First-principles data

Compound, Symmetry, expt., Functional, Result
ZnSb2H4F16, P-1, -, DFT-HSE06, calculated minimum vertical gap between the valence and conduction bands 7.21 eV; calculated SOC-corrected band gap 7.17 eV; calculated minimum vertical band gap in the presence of SOC 7.21 eV
C14H14O2S2, P-1, -, DFT-HSE06, calculated minimum vertical gap between the valence and conduction bands 3.79 eV; calculated SOC-corrected band gap 3.74 eV
cubic Cs2PoCl6, Fm-3m, -, DFT-HSE06, calculated minimum vertical gap between the valence and conduction bands 4.26 eV; calculated SOC-corrected band gap 2.94 eV; calculated minimum vertical band gap in the presence of SOC 3.29 eV
monoclinic C8H8Br2, P2_1/c, -, DFT-HSE06, calculated minimum vertical gap between the valence and conduction bands 4.07 eV; calculated SOC-corrected band gap 3.90 eV
ZnSb2O6, P42/mnm, "band gap 3.31 eV (single crystal, 295 K, UV-vis absorption edge)", DFT-HSE06, calculated minimum vertical gap between the valence and conduction bands 2.77 eV; calculated SOC-corrected band gap 2.77 eV; calculated minimum vertical band gap in the presence of SOC 2.77 eV
monoclinic K2Ni(SeO4)2·6H2O, P2_1/c, -, DFT-HSE06, calculated minimum vertical gap between the valence and conduction bands 5.65 eV
CaMgCl4, P2/m, -, DFT-HSE06, calculated minimum vertical gap between the valence and conduction bands 6.37 eV; calculated SOC-corrected band gap 6.36 eV
monoclinic C15H17N3O5, P2_1, -, DFT-HSE06, calculated minimum vertical gap between the valence and conduction bands 5.37 eV; calculated SOC-corrected band gap 5.37 eV
monoclinic FeAl2Cl8, C2/m, -, DFT-HSE06, calculated minimum vertical gap between the valence and conduction bands 4.07 eV
cubic Ra2EuWO6, Fm-3m, -, DFT-HSE06, calculated minimum vertical gap between the valence and conduction bands 0.56 eV
trigonal BaTa2O6, P-31m, "BaTa2O6 (orthorhombic): band gap 4.1 eV; BaTa2O6 (tetragonal, P4/mbm): band gap 3.8 eV", DFT-HSE06, calculated minimum vertical gap between the valence and conduction bands 6.14 eV; calculated SOC-corrected band gap 5.92 eV; calculated minimum vertical band gap in the presence of SOC 6.09 eV
triclinic K5Ti2F12, P1, -, DFT-HSE06, calculated minimum vertical gap between the valence and conduction bands 1.27 eV